DFT results

DFT (PBEsol) predicts that In4GaN5 in I4/m (+1.6% uniaxial strain along [100]) has a V/N of 12.1 Å³/atom.

DFT (r2SCAN) predicts that La2Mn4RhB4 in Fmmm, orthorhombic has a V/N of 13.5 Å³/atom.

MACE-MPA-0 (machine-learned potential) gives Mn4PdPt in Amm2, orthorhombic a V/N of 13.6 Å³/atom.

AM05 gives rock-salt TlCl in Fm-3m (-1% biaxial strain in the (110) plane) a V/N of 33.0 Å³/atom. Measurements on unstrained TlCl (Pm-3m) find a volume of 29.68 Å³/atom (diffraction).

EAM (force field) predicts that CoPd3 in Cmmm, orthorhombic has a V/N of 14.0 Å³/atom.

r2SCAN+SOC predicts that Re2SiGe in P21 has a V/N of 14.1 Å³/atom.

PET-OMAD-S (machine-learned potential) gives PbZn4S3Se2 in I4mm, tetragonal a V/N of 20.1 Å³/atom.

HSE06+D3(BJ) predicts that InSbS in C2/m has a V/N of 27.2 Å³/atom.